DFT results

* BiCuGe2S6 (C2/c, monoclinic): r2SCAN volume per atom 23.0 A^3/atom
* Cs6Si2OS6 (P2_1/c, monoclinic): r2SCAN+rVV10 volume per atom 31.9 A^3/atom
* ScIr2Ga2 (P4/mbm): r2SCAN volume per atom 15.4 A^3/atom
* NiV3(PO4)4 (Pm, monoclinic): r2SCAN+U volume per atom 11.3 A^3/atom
* Ba6Sb2AsN (P2_1/c, monoclinic): r2SCAN+rVV10 volume per atom 38.2 A^3/atom
* WRh2Pt6 (P42/mnm): r2SCAN volume per atom 14.9 A^3/atom
* Rh2SnS3 (P-3m1, trigonal): r2SCAN volume per atom 17.9 A^3/atom
* PdAu14As (Amm2, orthorhombic): r2SCAN volume per atom 17.4 A^3/atom
* La3Y2Ge3 (P6_3/mcm, hexagonal): r2SCAN volume per atom 28.4 A^3/atom
* BaMo6Te6 (P-6): r2SCAN+rVV10 volume per atom 27.3 A^3/atom
* Y5PdIn4 (P4/mmm, tetragonal): r2SCAN volume per atom 25.5 A^3/atom
* CsKSnO3 (Cmcm, orthorhombic): r2SCAN volume per atom 19.8 A^3/atom
* La3PuS4 (C2/m, monoclinic): r2SCAN volume per atom 24.8 A^3/atom
* Rb4YNp3Se8 (R-3m): r2SCAN+rVV10 volume per atom 31.6 A^3/atom
* Ni6GaAs (P4/mmm, tetragonal): r2SCAN volume per atom 11.1 A^3/atom
* BaPdN (P42/mmc): r2SCAN volume per atom 21.0 A^3/atom
* Hf6ZrIn (Amm2, orthorhombic): r2SCAN volume per atom 22.2 A^3/atom
* SrBi2 (P2_1/m, monoclinic): r2SCAN+rVV10 volume per atom 33.8 A^3/atom
* Co2P5O16 (P2/c, monoclinic): r2SCAN+U volume per atom 12.6 A^3/atom
* Pd5Te2 (C2/c, monoclinic): r2SCAN volume per atom 18.2 A^3/atom
* K2ThSnTe4 (P2/m, monoclinic): r2SCAN+rVV10 volume per atom 37.0 A^3/atom
* monoclinic K2TeBr6 (P21/c): r2SCAN+rVV10 volume per atom 33.0 A^3/atom; vs expt.: volume = 33.61 Å³/atom (diffraction)
* WPt2Ag (P4/mmm): r2SCAN volume per atom 15.8 A^3/atom
* RaMn2Cm2O7 (I4/mmm): r2SCAN+U volume per atom 13.2 A^3/atom